DFT results

B2C3Ni9Zn3 [P-62m] | DFT (PBE) | magnetic moment 0.0 μB per atom
GeN2OSi [Cm] | DFT-LDA | shortest distance from Si to its first shell of neighbours 1.625 Å | longest distance from Si to its first shell of neighbours 1.731 Å
GeN4Si2 [Pm] | DFT (PBE) | electron effective mass 0.40 electron masses
ordered Hf0.5Ti0.5O2 [C2/m], +3% equibiaxial strain in (010), other strain components zero | DFT (PBE) | energy relative to the unstrained cell 28.08 meV/atom | mean in-plane stress, positive in tension 10.53 GPa
ordered NiGe0.5Si0.5 [P2_1/m] | DFT (PBEsol) | formation energy -0.5 eV per atom
SrZnO2 [P3m1], at 0.5 GPa | DFT (PBE) | bulk modulus 74 GPa
AlO6Sc2Y [R3] | MACE-MPA-0 (machine-learned potential) | formation energy -3.5 eV per atom
fluorite-type magnesium fluoride | DFT-LDA (remark: without LO-TO splitting) | highest zone-center phonon 412 cm⁻¹; vs lab value: MgF2 (rutile, P42/mnm): highest zone-centre phonon = 511.2 cm⁻¹ (single crystal, 300 K, Raman spectroscopy)
PtCoCu2 [R3m] | optB88-vdW | formation energy 0.0 eV per atom
V4Mn2O9F3 [Amm2] | r2SCAN meta-GGA | magnetic moment 0.7 μB per atom
MoO15Sr5V4 [C2/m] | r2SCAN meta-GGA | largest spin moment on one atom 1.550 μB
AgAl2Cu [P4mm], +3% [100] uniaxial strain, lateral dimensions fixed | PET-OMat-S (machine-learned potential) | energy relative to the unstrained cell 5.717 meV/atom | uniaxial stress, positive in tension 3.719 GPa
SnSiGe2 [Cm], -1% uniaxial strain along [100] | PET-OMat-S+D3(BJ) (machine-learned potential) | energy relative to the unstrained cell 0.838 meV/atom | uniaxial stress, positive in tension -1.083 GPa
Ge2O8SiSn [Cmm2] | DFT (PBE) | hole mass (harmonic mean over directions) 1.430 m_e | shear modulus (Hill average) 122.1 GPa | Young's modulus (Hill average) 306.4 GPa
2H-tungsten diselenide | rev-vdW-DF2 (remark: without LO-TO splitting) | highest zone-center phonon 300 cm⁻¹; vs lab value: highest zone-centre phonon = 310 cm⁻¹ (resonant Raman scattering)
CrTaO4 (chromium tantalate) [Cmcm] | SevenNet-0 (machine-learned potential) | lowest optical phonon at the zone centre (negative if imaginary) 88.67 cm⁻¹